In2TeSe [R3m, rhombohedral] | PBE+D4 | VRH shear modulus G: 14.72 GPa | Young's modulus (Voigt–Reuss–Hill average): 37.20 GPa | stiffness matrix element C11: 57.03 GPa | stiffness matrix element C12: 17.64 GPa | stiffness matrix element C13: 14.38 GPa | stiffness matrix element C33: 36.10 GPa
zinc-blende CdSe [F-43m, cubic] | r2SCAN+D3(BJ) | VRH shear modulus G: 14.94 GPa | Young's modulus (Voigt–Reuss–Hill average): 41.05 GPa | stiffness matrix element C11: 65.18 GPa | stiffness matrix element C12: 48.85 GPa | stiffness matrix element C44: 22.36 GPa | ν (Hill average): 0.374; vs measured: CdSe (F-43m): Young's modulus = 53 GPa (film, on GaSb (211)B substrate, nanoindentation); CdSe (P63mc): shear modulus = 15.29 GPa (polycrystal, 295 K, from pulse-echo speeds of sound), Poisson's ratio = 0.37
SnGeSeS3 [P1, triclinic] | PET-OMat-S (machine-learned potential) | VRH shear modulus G: 8.66 GPa | Young's modulus (Voigt–Reuss–Hill average): 21.35 GPa | highest Gamma-point phonon wavenumber of the calculated cell: 366.1 1/cm | mixing enthalpy with respect to I-4 SnGeS4 and I-4 SnGeSe4: 1.727 meV atom⁻¹
AlGaScInO6 [Cm, monoclinic] | MACE-MPA-0 (machine-learned potential) | VRH shear modulus G: 65.16 GPa | Young's modulus (Voigt–Reuss–Hill average): 169.4 GPa | highest Gamma-point phonon wavenumber of the calculated cell: 728.9 1/cm | mixing enthalpy with respect to Cm InGa2AlO6 and Cm InSc2AlO6: -54.65 meV atom⁻¹ | ν (Hill average): 0.300 | longitudinal acoustic velocity (polycrystalline average): 6.889 km s⁻¹
AgRbC2N2 [R-3, rhombohedral] | PET-OMat-S (machine-learned potential) | VRH shear modulus G: 3.51 GPa | Young's modulus (Voigt–Reuss–Hill average): 9.45 GPa | stiffness matrix element C11: 11.87 GPa | stiffness matrix element C12: 4.67 GPa | stiffness matrix element C13: 11.55 GPa | stiffness matrix element C33: 37.36 GPa
Mo4S7Se [Cm, monoclinic] | GFN1-xTB (tight binding) (remark: doubtful: it relaxed to a cell whose proportions differ from the given one's by over 8%) | VRH shear modulus G: 23.40 GPa | Young's modulus (Voigt–Reuss–Hill average): 60.94 GPa | ν (Hill average): 0.302
zinc-blende SiGe [F-43m] | PBE | VRH shear modulus G: 56.44 GPa | Young's modulus (Voigt–Reuss–Hill average): 135.1 GPa | stiffness matrix element C11: 131.2 GPa | stiffness matrix element C12: 45.57 GPa | stiffness matrix element C44: 67.91 GPa | ν (Hill average): 0.196
Pd3CuNi2Co2 [Pmm2, orthorhombic] | EAM (force field) | VRH shear modulus G: 49.53 GPa | Young's modulus (Voigt–Reuss–Hill average): 134.3 GPa | highest Gamma-point phonon wavenumber of the calculated cell: 269.4 1/cm | mixing enthalpy with respect to Pmm2 CoNiCu2 and Pmm2 CoNiPd2: -3.759 meV atom⁻¹ | ν (Hill average): 0.356 | longitudinal acoustic velocity (polycrystalline average): 4.693 km s⁻¹
Zn3SeTe2 [Cm, monoclinic] | PET-OMat-S+D3(BJ) (machine-learned potential) | VRH shear modulus G: 22.25 GPa | Young's modulus (Voigt–Reuss–Hill average): 58.37 GPa | ν (Hill average): 0.312
Pd2Co3Fe [P3m1, trigonal] | PET-OMat-S (machine-learned potential) | VRH shear modulus G: 59.74 GPa | Young's modulus (Voigt–Reuss–Hill average): 159.1 GPa | stiffness matrix element C11: 258.2 GPa | stiffness matrix element C12: 124.2 GPa | stiffness matrix element C13: 93.93 GPa | stiffness matrix element C33: 273.7 GPa
GaInO3 [R3c, rhombohedral] | r²SCAN | VRH shear modulus G: 81.57 GPa | Young's modulus (Voigt–Reuss–Hill average): 213.6 GPa | stiffness matrix element C11: 347.2 GPa | stiffness matrix element C12: 167.3 GPa | stiffness matrix element C13: 108.0 GPa | stiffness matrix element C33: 254.4 GPa
Ag3Ca3As2P [P-62m, hexagonal] | SevenNet-0 (machine-learned potential) | VRH shear modulus G: 22.02 GPa | Young's modulus (Voigt–Reuss–Hill average): 58.58 GPa | stiffness matrix element C11: 82.84 GPa | stiffness matrix element C12: 41.04 GPa | stiffness matrix element C13: 43.45 GPa | stiffness matrix element C33: 97.95 GPa
AlScP2 [P3m1, trigonal] | PBEsol | VRH shear modulus G: 14.97 GPa | Young's modulus (Voigt–Reuss–Hill average): 42.04 GPa | stiffness matrix element C11: 102.0 GPa | stiffness matrix element C12: 55.47 GPa
Cd3Zn2S3Se2 [Cm, monoclinic] | PET-OMat-S (machine-learned potential) | VRH shear modulus G: 21.14 GPa | Young's modulus (Voigt–Reuss–Hill average): 56.07 GPa | highest Gamma-point phonon wavenumber of the calculated cell: 286.5 1/cm | mixing enthalpy with respect to Cm Cd5S3Se2 and Cm Zn5S3Se2: 10.18 meV atom⁻¹
zinc-blende BP [F-43m, cubic] | PBEsol | VRH shear modulus G: 163.6 GPa | Young's modulus (Voigt–Reuss–Hill average): 371.2 GPa | stiffness matrix element C11: 346.2 GPa | stiffness matrix element C12: 80.76 GPa | stiffness matrix element C44: 188.2 GPa; vs measured: shear modulus = 157 GPa (polycrystal, derived from nanoindentation modulus and X-ray bulk modulus), Young's modulus = 324 GPa, C11 = 315 GPa (zincblende), C12 = 100 GPa (293 K), C44 = 160 GPa (293 K)
Ga3Al3Sb2As4 [P3m1, trigonal] | PET-OMAD-S (machine-learned potential) | VRH shear modulus G: 33.25 GPa | Young's modulus (Voigt–Reuss–Hill average): 83.89 GPa | stiffness matrix element C11: 107.2 GPa | stiffness matrix element C12: 35.95 GPa | stiffness matrix element C13: 30.70 GPa | stiffness matrix element C33: 118.9 GPa
ZnMgSe2 [R3m, rhombohedral] | PET-OMAD-S (machine-learned potential) | VRH shear modulus G: 18.90 GPa | Young's modulus (Voigt–Reuss–Hill average): 50.63 GPa | stiffness matrix element C11: 82.52 GPa | stiffness matrix element C12: 39.12 GPa | stiffness matrix element C13: 34.52 GPa | stiffness matrix element C33: 92.44 GPa
NbTaN2 [Pc, monoclinic] | SevenNet-0 (machine-learned potential) | VRH shear modulus G: 146.8 GPa | Young's modulus (Voigt–Reuss–Hill average): 382.7 GPa | highest Gamma-point phonon wavenumber of the calculated cell: 535.2 1/cm | mixing enthalpy with respect to I41md NbN and I41md TaN: -6.247 meV atom⁻¹ | ν (Hill average): 0.303 | longitudinal acoustic velocity (polycrystalline average): 6.766 km s⁻¹
SnCa2O4 [Pbam, orthorhombic] | MACE-MPA-0 (machine-learned potential) | VRH shear modulus G: 60.78 GPa | Young's modulus (Voigt–Reuss–Hill average): 155.7 GPa | ν (Hill average): 0.281 | longitudinal acoustic velocity (polycrystalline average): 6.573 km s⁻¹ | polycrystalline transverse sound velocity: 3.628 km s⁻¹ | elastic-constant Debye temperature T_D: 505.4 K
BiAlV [P3_112, trigonal] | SevenNet-0 (machine-learned potential) | VRH shear modulus G: 9.53 GPa | Young's modulus (Voigt–Reuss–Hill average): 27.27 GPa | stiffness matrix element C11: 75.25 GPa | stiffness matrix element C12: 50.67 GPa | stiffness matrix element C13: 59.56 GPa | stiffness matrix element C33: 123.7 GPa
In2Sc3N5 [C2/m, monoclinic] | SevenNet-l3i5 (machine-learned potential) | VRH shear modulus G: 93.37 GPa | Young's modulus (Voigt–Reuss–Hill average): 239.0 GPa
Al3P2As [Cm, monoclinic] | PET-MAD-S 1.6+D3(BJ) (machine-learned potential) | VRH shear modulus G: 45.74 GPa | Young's modulus (Voigt–Reuss–Hill average): 115.1 GPa | highest Gamma-point phonon wavenumber of the calculated cell: 452.8 1/cm | ν (Hill average): 0.258 | calculated Vickers hardness (empirical relation): 6.907 GPa | longitudinal acoustic velocity (polycrystalline average): 6.993 km s⁻¹
W3GeSi5 [Fmm2, orthorhombic] | PET-OMat-S (machine-learned potential) | VRH shear modulus G: 151.4 GPa | Young's modulus (Voigt–Reuss–Hill average): 365.2 GPa | ν (Hill average): 0.206 | longitudinal acoustic velocity (polycrystalline average): 6.359 km s⁻¹ | polycrystalline transverse sound velocity: 3.870 km s⁻¹ | elastic-constant Debye temperature T_D: 528.7 K
TiGeSi2N4O2 [P1, triclinic] | MACE-MPA-0 (machine-learned potential) | VRH shear modulus G: 50.76 GPa | Young's modulus (Voigt–Reuss–Hill average): 125.8 GPa | highest Gamma-point phonon wavenumber of the calculated cell: 904.1 1/cm | mixing enthalpy with respect to Cm GeSiN2O and Cm TiSiN2O: 35.38 meV atom⁻¹ | ν (Hill average): 0.239 | longitudinal acoustic velocity (polycrystalline average): 6.742 km s⁻¹